Computed values

Formula & Symmetry & Case & Theory & Remark & Result & observed \\
\hline
hexagonal tungsten(VI) oxide & P6/mmm, #191 & - & DFT (PBEsol) & - & computed width of the largest electronic gap close to E$_F$ 0.587 eV; computed energy gap between occupied and unoccupied states 0.587 eV & WO3 (P6/mmm): band gap = 2.81 eV (nanostructure, UV-vis diffuse reflectance) \\
hexagonal MoWS$_4$ & P-6m2, #187 & - & rev-vdW-DF2 & - & computed width of the largest electronic gap close to E$_F$ 0.773 eV; computed energy gap between occupied and unoccupied states 0.773 eV & MoWS4 (alloy, P63/mmc): band gap = 1.4 eV (photoluminescence at ambient conditions) \\
gamma-germanium(IV) nitride & - & carbon incorporated on the nitrogen sublattice (C$_{N}$), 1 of 16 replaced & PBEsol0 & - & computed width of the largest electronic gap close to E$_F$ 1.568 eV; computed energy gap between occupied and unoccupied states 0.000 eV; total spin magnetic moment of the cell 1 μB; max. atomic spin moment m$_s$ 0.351 μB & - \\
ScInAlN3 & P3m1 & neutral N vacancy (next to 3 In and 3 Sc), 24-atom cell & r2SCAN meta-GGA & - & computed width of the largest electronic gap close to E$_F$ 1.391 eV; computed energy gap between occupied and unoccupied states 0.064 eV & - \\
alpha-molybdenum trichloride & - & - & rVV10 & - & computed width of the largest electronic gap close to E$_F$ 1.346 eV; computed energy gap between occupied and unoccupied states 1.346 eV & - \\
Th3P4-type hafnium(IV) nitride & - & silicon incorporated on the nitrogen sublattice (Si$_{N}$), 1 of 16 replaced & PW91 & - & computed width of the largest electronic gap close to E$_F$ 0.335 eV; computed energy gap between occupied and unoccupied states 0.000 eV & undoped Hf3N4 (I-43d): band gap = 1.8 eV (at an unstated temperature, by x-ray absorption and emission) \\
Na6SnWO8 & P2 & - & PBE0@PBE & - & computed width of the largest electronic gap close to E$_F$ 5.226 eV; computed energy gap between occupied and unoccupied states 5.226 eV & - \\
WSeS & P-6m2 & Sb substituting for S (site 1 of 2), 1 in 12 & PBE+D3(BJ) & - & computed width of the largest electronic gap close to E$_F$ 0.563 eV; computed energy gap between occupied and unoccupied states 0.000 eV & WSeS (P3m1): optical gap = 1.89 eV (film, 1 layer, 4 K, reflectance contrast and photoluminescence) \\
tetragonal HfZrSi$_2$O$_8$ & I-4, #82 & neutral vacant zirconium site (Va$_{Zr}$), supercell of 60 atoms & HSE06 hybrid DFT & - & computed width of the largest electronic gap close to E$_F$ 3.823 eV; computed energy gap between occupied and unoccupied states 1.721 eV; total spin magnetic moment of the cell 4 μB; max. atomic spin moment m$_s$ 0.455 μB & - \\
hexagonal Ga$_2$TeSe & P6$_3$mc, #186 & neutral vacant selenium site (Va$_{Se}$), supercell of 32 atoms & r2SCAN+D3(BJ) & - & computed width of the largest electronic gap close to E$_F$ 0.325 eV; computed energy gap between occupied and unoccupied states 0.325 eV & GaTe0.5Se0.5 (alloy, monoclinic, C2/m): band gap = 1.8 eV (nanostructure, photoluminescence) \\
β′-molybdenum(VI) oxide & - & neutral oxygen self-interstitial (O$_{i}$), supercell of 32 atoms & DFT (PBEsol) & - & computed width of the largest electronic gap close to E$_F$ 0.806 eV; computed energy gap between occupied and unoccupied states 0.806 eV & undoped MoO3 (orthorhombic layered, Pnma): band gap = 3.0 eV \\
tetragonal HfZrO$_4$ (HZO) & P-4m2, #115 & - & PW91 & - & computed width of the largest electronic gap close to E$_F$ 4.235 eV; computed energy gap between occupied and unoccupied states 4.235 eV & - \\
alpha-tin(II) sulfide & - & gallium incorporated on the tin sublattice (Ga$_{Sn}$), x_Ga = 12.5% & rev-vdW-DF2 & doubtful & computed width of the largest electronic gap close to E$_F$ 0.470 eV; computed energy gap between occupied and unoccupied states 0.000 eV & undoped SnS (herzenbergite, Pnma): band gap = 1.1 eV (indirect) \\
H2NiO2 & P-3m1 & under +0.75% of biaxial strain in the (0001) plane & DFT-LDA & - & computed width of the largest electronic gap close to E$_F$ 0.619 eV; computed energy gap between occupied and unoccupied states 0.619 eV & unstrained H2NiO2 (P-3m1): band gap = 3.5 eV (powder, UV-Vis diffuse reflectance edge) \\
Si (silicon) & - & germanium substitutional (Ge$_{Si}$), 1 of 54 replaced & HSE06@PBE & - & computed width of the largest electronic gap close to E$_F$ 1.258 eV; computed energy gap between occupied and unoccupied states 1.258 eV & undoped Si (Fd-3m): band gap = 1.17 eV (0 K) \\
hexagonal InGa$_2$N$_3$ & P6$_3$mc, #186 & lead incorporated on the indium sublattice (Pb$_{In}$), 1 of 6 replaced & HSEsol & - & computed width of the largest electronic gap close to E$_F$ 0.825 eV; computed energy gap between occupied and unoccupied states 0.000 eV & - \\